tetragonal NiPtCs4H4 (space group P4/mmm) by PBE → effective mass of electrons 0.43 mₑ
tetragonal ordered MgS0.5Se0.5 (space group P-4m2), ε_[001] = -0.8%, uniaxial by PBE+D3(BJ) → strain energy 0.123 meV atom⁻¹, uniaxial tensile stress (negative in compression) -0.180 GPa
orthorhombic Sc2YN3 (space group Cmcm), -2.25% [010] uniaxial strain, lateral dimensions fixed by PBE → minimum optical phonon frequency ω_min at the Γ point (imaginary modes negative) -99.63 1/cm
Mo2N (space group R-3m), -0.75% uniaxial strain along [0001] by PBE → near-Fermi-level density of states (DOS, window half-width ≈ 0.2 eV) 0.570 states/eV per atom, ⟨v_F⟩ 4.150 10⁵ m/s
trigonal Nb2TaN3 (space group P-3m1) by MACE-MPA-0 (machine-learned potential) → atomic volume 11.1 Å³/atom
rhombohedral AlAuC2O6 (space group R-3) by LDA (remark: doubtful) → effective mass of electrons 0.97 mₑ
ScSb3Se3Te3 (space group R3m) by PET-OMat-S+D3(BJ) (machine-learned potential) → atomic volume 28.2 Å³/atom
rhombohedral TaHfCSi (space group R3m) by SCAN (remark: doubtful: it includes the strain energy of another functional's geometry) → formation energy -0.54 eV atom⁻¹
wurtzite InP (space group P63mc), -1.6% uniaxial strain along [1-100] by Vashishta (force field) → minimum optical phonon frequency ω_min at the Γ point (imaginary modes negative) 75.45 1/cm
hexagonal AlRu (space group P-6m2) by PET-OMat-S (machine-learned potential) (remark: without LO-TO splitting) → highest-frequency Γ mode without LO–TO splitting 379 1/cm
trigonal W2ReO9 (space group P-3m1) by LDA → lattice parameter a 5.342 Å, c-axis length 6.540 Å, calculated density 7.170 g/cc, average nearest-neighbor distance ⟨d_NN⟩ 1.877 Å, shortest bond length from Re to its first coordination sphere 1.871 Å, distance from rhenium to the furthest atom in its first coordination sphere 1.871 Å
Al3Sn (space group P63/mmc) by LDA → near-Fermi-level density of states (DOS, window half-width ≈ 0.2 eV) 0.507 states/eV per atom
trigonal Sc2Te2ClI (space group P3m1) by PBE+D3(BJ) → single-crystal elastic constant C13 10.90 GPa, single-crystal elastic constant C33 30.06 GPa, single-crystal elastic constant C44 9.76 GPa, Voigt-Reuss-Hill Poisson ratio ν_VRH 0.240
monoclinic MoWN (space group P2/m), under +3% shear between [010] and [100] by PBE → near-Fermi-level density of states (DOS, window half-width ≈ 0.2 eV) 0.578 states/eV per atom, strain energy 3.379 meV atom⁻¹, stress in shear 3.010 GPa
orthorhombic Zr2PbBaO6 (space group Amm2) by PBEsol → formation energy -2.98 eV atom⁻¹
triclinic GaScGeSiO7 (space group P1), -2% equibiaxial strain in (001) by PBEsol → static dielectric constant ε_0 11.6
CdI2-type FeI2, under biaxial strain of -4.5% in the (0001) plane, other dimensions fixed by rev-vdW-DF2 → maximum local spin moment 3.272 Bohr magnetons, strain energy 30.81 meV atom⁻¹, mean biaxial stress (tension positive) -4.033 GPa [experimental value: unstrained FeI2 (P-3m1): ordered moment 3.7 μB (for Fe)]
L12 Pt3Mn (space group Pm-3m), opposite spins on successive (111) layers by optB88-vdW → near-Fermi-level density of states (DOS, window half-width ≈ 0.4 eV) 1.019 states/eV per atom, maximum local spin moment 3.715 Bohr magnetons, total energy relative to the ferromagnetically initialized calculation 183.3 meV per Mn atom [experimental value: Pt3Mn (Pm-3m): ordered moment 3.6 μB (for Mn)]
orthorhombic Co5Sr2B4 (space group Fmmm) by PBE → formation energy -0.22 eV atom⁻¹
rhombohedral AgSbHf2O6 (space group R3) by CHGNet 0.3.0 (machine-learned potential) → arithmetic mean of the Voigt and Reuss shear moduli 29.32 GPa, Young's modulus E in the Hill approximation 79.22 GPa, single-crystal elastic constant C11 145.1 GPa, single-crystal elastic constant C12 77.83 GPa, single-crystal elastic constant C13 62.25 GPa, single-crystal elastic constant C33 114.2 GPa
Co9Ag2Cu (space group Pm) by PET-OMat-S (machine-learned potential) → minimum optical phonon frequency ω_min at the Γ point (imaginary modes negative) 64.74 1/cm
TiO2-II (space group Pbcn) by Buckingham (force field) → atomic volume 10.0 Å³/atom [experimental value: TiO2 (P42/mnm): volume 10.39 Å³/atom (300 K, diffraction)]
SrCaTiMnO6 (space group Pmmm), -0.75% biaxial strain in the (001) plane by PBEsol → maximum local spin moment 2.285 Bohr magnetons, strain energy 1.563 meV atom⁻¹, mean biaxial stress (tension positive) -2.945 GPa
InCu7O4 (space group C2/m), +2.25% biaxial strain in the (001) plane by PBE+D3(BJ) → theoretical lowest direct band-gap energy E_dir 0.627 eV